DFT results

At the r²SCAN level, BeSiAs2 (space group No. 26) shows a net magnetic moment μ of 0.00 μB per atom.
According to r²SCAN, MgAs2Se4 (space group No. 12) has a bulk modulus B of 18 GPa.
At the r²SCAN level, Ta6SnGe (space group No. 200) shows a net magnetic moment μ of 0.00 μB per atom.
According to DD-r²SCANH with spin-orbit coupling, Cd2Si2AsP3 (space group C2) has a computed bandgap energy of 1.98 eV.
According to r²SCAN, NaNb2CN2 (space group No. 194) has a ΔE_f of -0.83 eV atom⁻¹.
According to r²SCAN, the (101) face of LaNdRhIrO6 (space group No. 8) (remark: may be polar) has a surface energy of 1.53 J m-2.
At the r²SCAN+rVV10 level, Mg2Zn3O8H8Br4Cl2 (space group P-1) shows a net magnetic moment μ of 0.00 μB per atom.
As measured, TiO2 (rutile, P42/mnm) has a mean surface energy of 2.2 J/m² (anhydrous surface). According to r²SCAN, the (110) face of rutile titanium dioxide has a surface energy of 0.79 J m-2.
According to r²SCAN, from the optical spectrum, BSb3N (space group P-3) has a plasma frequency of the conduction electrons of 1.10 eV.
At the r²SCAN level, Li13Cr3Mn2Si10HF10 (space group No. 99) (remark: the magnetic order is undecided) shows a maximum atomic magnetic moment μ_max of 1.06 Bohr magnetons, a volume magnetization μ_0M of 0.05 T, an absolute value of the spin polarization at E_F of 30 % and a min(E_non-FM) − E_FM of 0.0 meV per magnetic atom.
In experiments on LaFeO3 (Pnma), the formation enthalpy is -1351 kJ/mol (compiled experimental thermochemistry). According to HSE, rhombohedral lanthanum ferrite has a ΔE_f of -2.73 eV atom⁻¹.
When SiC (P63mc) is measured, the thermal conductivity is 4.8 W/(cm K) (4H, single crystal, 5e+15 carriers per cm³, in the basal plane, 298 K, n-type, steady-state temperature difference). According to r²SCAN, 4H-silicon carbide (temperature: 300) has a highest principal lattice thermal conductivity (LTC) at 300 K from an r2SCAN phonon BTE calculation of 425.54 W m⁻¹ K⁻¹, a mean κ_lat at 300 K with no phonon–isotope scattering (r2SCAN phonon BTE) of 446.28 W m⁻¹ K⁻¹, a four-phonon contribution to the total scattering rate of heat-carrying phonons at 300 K (BTE, r2SCAN) of 1.1 %, a κ-weighted median phonon MFP (r2SCAN, BTE, 300 K) of 679.0 nm, a r2SCAN phonon thermal conductivity in the a direction at 300 K from Boltzmann transport theory of 425.54 W m⁻¹ K⁻¹ and a lattice contribution to the thermal conductivity along b at 300 K (Boltzmann transport, r2SCAN meta-GGA) of 425.54 W m⁻¹ K⁻¹.